Computed values

CoPt2NiAl4 in Amm2, +4.5% biaxial strain in the (001) plane by r2SCAN meta-GGA → atomic volume 13.7 Å^3/atom
trigonal magnesium silicon diphosphide in P3m1 by GGA-PBEsol → atomic volume 21.1 Å^3/atom; vs experimental value: MgSiP2 (I-42d): volume 20.65 Å³/atom (diffraction)
DyFe4B4 in P42/n by GGA-PBE → atomic volume 10.2 Å^3/atom
orthorhombic GeSiO₄ in Cmmm, -2.4% uniaxial strain along [100] by SevenNet-l3i5 (machine-learned potential) → atomic volume 8.6 Å^3/atom